* monoclinic gallium monotelluride: optB86b-vdW v_L 2.84 km s⁻¹, transverse sound velocity v_t 1.65 km s⁻¹, Debye temperature (Θ_D) 166 K; vs expt.: Debye temperature = 158 K (monoclinic)
* NdAlGe (I4₁md): LAK v_L 5.17 km s⁻¹, transverse sound velocity v_t 3.13 km s⁻¹, Debye temperature (Θ_D) 362 K
* pyrite-type platinum diarsenide: r²SCAN+D3 v_L 5.26 km s⁻¹, transverse sound velocity v_t 3.09 km s⁻¹, Debye temperature (Θ_D) 388 K; vs expt.: Debye temperature = 325 K (approximate)
* beta-brass (CuZn) (Pm-3m): r²SCAN+D3 v_L 4.81 km s⁻¹, transverse sound velocity v_t 2.23 km s⁻¹, Debye temperature (Θ_D) 293 K; vs expt.: Debye temperature = 299 K
* yttrium nickel borocarbide (I4/mmm): revTPSS v_L 6.99 km s⁻¹, transverse sound velocity v_t 3.59 km s⁻¹, Debye temperature (Θ_D) 539 K; vs expt.: Debye temperature = 489 K (calorimetric, specific heat)
* CsOs₂O₆ (Fd3̄m): rev-vdW-DF2 v_L 5.77 km s⁻¹, transverse sound velocity v_t 3.35 km s⁻¹, Debye temperature (Θ_D) 451 K; vs expt.: Debye temperature = 232 K (β-pyrochlore)
* LaV2Al20 (Fd-3m): BEEF-vdW v_L 7.23 km s⁻¹, transverse sound velocity v_t 4.32 km s⁻¹, Debye temperature (Θ_D) 556 K; vs expt.: Debye temperature = 510 K (calorimetric, approximate value, specific heat)
* CsCl-type thallium monobromide (Pm3̄m): revTPSS v_L 2.28 km s⁻¹, transverse sound velocity v_t 1.24 km s⁻¹, Debye temperature (Θ_D) 131 K; vs expt.: longitudinal speed of sound = 2.139 km/s (CsCl type, single crystal, 300 K, Hill average of single-crystal constants, ultrasonic pulse), transverse speed of sound = 1.096 km/s (CsCl type, single crystal, 298 K, Hill average of single-crystal constants, ultrasonic pulse), Debye temperature = 115 K
* shandite-type Co₃Sn₂S₂: PBE+D3 v_L 5.24 km s⁻¹, transverse sound velocity v_t 2.98 km s⁻¹, Debye temperature (Θ_D) 398 K
* haydeeite (Cu₃Mg(OH)₆Cl₂): rev-vdW-DF2 v_L 4.96 km s⁻¹, transverse sound velocity v_t 2.81 km s⁻¹, Debye temperature (Θ_D) 416 K
* LiIn (Fd3̄m): r²SCAN+rVV10 v_L 3.66 km s⁻¹, transverse sound velocity v_t 2.01 km s⁻¹, Debye temperature (Θ_D) 235 K
* K₄Si₂₃ clathrate: DFT (PBE) v_L 7.63 km s⁻¹, transverse sound velocity v_t 4.64 km s⁻¹, Debye temperature (Θ_D) 557 K; vs expt.: Debye temperature = 577 K (type-I clathrate)
* LaIn₃ (Pm3̄m): r²SCAN+rVV10 v_L 3.64 km s⁻¹, transverse sound velocity v_t 2.04 km s⁻¹, Debye temperature (Θ_D) 227 K; vs expt.: Debye temperature = 194 K (calorimetric, specific heat at 1.5-4.2 K)
* L12 trinickel aluminide: revPBE+D3 v_L 6.64 km s⁻¹, transverse sound velocity v_t 3.65 km s⁻¹, Debye temperature (Θ_D) 537 K; vs expt.: Debye temperature = 467 K (Cu3Au type, calorimetric, from fit over 10 to 15 K, heat capacity)
* B6P (R-3m): optB86b-vdW v_L 13.2 km s⁻¹, transverse sound velocity v_t 8.55 km s⁻¹, Debye temperature (Θ_D) 1354 K; vs expt.: Debye temperature = 1160 K (boron carbide type, from elastic constants, sound velocities)
* rock-salt NaBr (Fm-3m): vdW-DF2 v_L 3.50 km s⁻¹, transverse sound velocity v_t 2.01 km s⁻¹, Debye temperature (Θ_D) 219 K; vs expt.: longitudinal speed of sound = 3.28 km/s (at 298 K), transverse speed of sound = 1.885 km/s (298 K), Debye temperature = 224 K (calorimetric, from low-temperature T^3 dependence)